Computed values

| compound | symmetry | system | method | remark | result | expt. |
|---|---|---|---|---|---|---|
| GdB₆ | Pm3̄m, cubic | - | DFT (LDA) | - | largest atomic spin magnetic moment 6.694 μ_B | ordered moment = 6.9 μB (for Gd, neutron diffraction) |
| Sr₄VRe₂O₁₂ | R3̄, rhombohedral | - | DFT-r2SCAN | - | largest atomic spin magnetic moment 1.720 μ_B | - |
| CsNiAsO₄ | Pna2₁, orthorhombic | - | DFT-r2SCAN | - | largest atomic spin magnetic moment 1.690 μ_B | - |
| MnS | R3̄m, rhombohedral | - | WC | - | largest atomic spin magnetic moment 4.061 μ_B | MnS (α, Fm-3m): ordered moment = 5 μB (for Mn, low temperature, neutron diffraction) |
| Nd2PdO4 | I4/mmm | - | DFT-PBE | - | largest atomic spin magnetic moment 2.911 μ_B | - |
| FeCl₃ | - | two-dimensional crystal | LDA+U | - | largest atomic spin magnetic moment 4.032 μ_B | - |
| Ag₂CoV₂O₇ | P4̄2₁m, tetragonal | - | PBE+U | - | largest atomic spin magnetic moment 2.680 μ_B | - |
| CdNiCl₄ | C2/m, monoclinic | uniaxial strain ∥ [010]: -2.4% | LDA+U | - | largest atomic spin magnetic moment 1.674 μ_B | - |
| CdMnS2 | Cm | +2.4% uniaxial strain along [100] | PBE0 | - | largest atomic spin magnetic moment 4.460 μ_B | - |
| BiFeO₃ | R3c, rhombohedral | collinear AFM, moments changing sign from one (0001) plane to the next | LDA+U | - | largest atomic spin magnetic moment 4.119 μ_B | BiFeO3 (R3c): ordered moment = 3.75 μB (for Fe) |
| MnBr₂ | - | two-dimensional crystal | PBEsol+U | - | largest atomic spin magnetic moment 4.432 μ_B | - |
| CrBO₃ | R3̄c, rhombohedral | - | HSE03 | - | largest atomic spin magnetic moment 2.489 μ_B | - |
| CoZnTe₂ | P4̄m2, tetragonal | with the lattice vectors of MnZnTe₂ | DFT-PBEsol | - | largest atomic spin magnetic moment 1.869 μ_B | - |
| Gd2Ag5Al5 | Pmmm | - | PBE+U | - | largest atomic spin magnetic moment 6.930 μ_B | - |
| BiFeO₂S | P4mm, tetragonal | uniaxial strain ∥ [110]: +1.5% | DFT-PBE | - | largest atomic spin magnetic moment 3.402 μ_B; strain-induced change in total energy 1.934 meV atom⁻¹; uniaxial normal stress (compression negative) 2.487 GPa | - |
| CoSn₂P₂O₁₀ | P2₁/c, monoclinic | - | DFT-r2SCAN | - | largest atomic spin magnetic moment 2.710 μ_B | - |
| Ba₂MnZn₂F₁₀ | C2/m, monoclinic | - | DFT-r2SCAN | - | largest atomic spin magnetic moment 4.610 μ_B | - |
| CsNiCl3 | P63/mmc | -1.2% uniaxial strain along [0001] | DFT-PBEsol | - | largest atomic spin magnetic moment 1.440 μ_B; strain-induced change in total energy 0.646 meV atom⁻¹; uniaxial normal stress (compression negative) -0.636 GPa | unstrained CsNiCl3 (P63/mmc): ordered moment = 1.05 μB (for Ni, extrapolated to 0 K) |
| NaCrSe₂ | R3̄m, rhombohedral | biaxially strained by +2% in the (0001) plane | DFT (LDA) | - | largest atomic spin magnetic moment 2.909 μ_B; strain-induced change in total energy 5.693 meV atom⁻¹; mean in-plane stress σ∥ (positive = tensile) 2.348 GPa | unstrained NaCrSe2 (R-3m): ordered moment = 2.3 μB (for Cr, neutron diffraction) |
| Ca3ScNiO6 | R-3c | - | PBE+U | - | largest atomic spin magnetic moment 1.410 μ_B | - |
| CrNbS2O10 | P4 | - | DFT-PBEsol | - | largest atomic spin magnetic moment 2.436 μ_B | - |
| Ag6MnFe2O6 | C2/c | - | PBE+U | - | largest atomic spin magnetic moment 4.530 μ_B | - |
| MnBi₂Se₂Te₂ | R3m, rhombohedral | biaxially strained by -1% in the (0001) plane | DFT-PBE | - | largest atomic spin magnetic moment 4.337 μ_B | - |
| Sc₄Mn₂Ni₂Ge₃ | Cmcm, orthorhombic | - | DFT-PBE | - | largest atomic spin magnetic moment 2.760 μ_B | - |
| MnCdNF | P-6m2 | at 5 GPa | DFT-PBEsol | - | largest atomic spin magnetic moment 4.389 μ_B | - |
| CaTi2Sn2 | P4/nmm | - | DFT (LDA) | - | largest atomic spin magnetic moment 0.420 μ_B | - |
| KBa₄V₃O₁₂ | Im3̄m, cubic | - | DFT-r2SCAN | - | largest atomic spin magnetic moment 0.000 μ_B | - |
| MgNi₂Ge₂O₈ | P3̄c1, trigonal | - | DFT-r2SCAN | - | largest atomic spin magnetic moment 1.960 μ_B | - |
| CsMnTiF₆ | Imma, orthorhombic | - | DFT-r2SCAN | - | largest atomic spin magnetic moment 4.620 μ_B | - |
| Co₂VO₅ | Cmc2₁, orthorhombic | - | PBE+U | - | largest atomic spin magnetic moment 2.870 μ_B | - |
| Ni | - | collinear AFM, moments changing sign from one (001) plane to the next | DFT (LDA) | - | largest atomic spin magnetic moment 0.000 μ_B; total energy relative to the FM-initialised calculation 48.87 meV per Ni atom | Ni (Fm-3m): ordered moment = 0.62 μB (for Ni, neutron scattering) |
| VNF | Cmmm, orthorhombic | - | DFT-HSE06 | not the ground state | largest atomic spin magnetic moment 1.272 μ_B | - |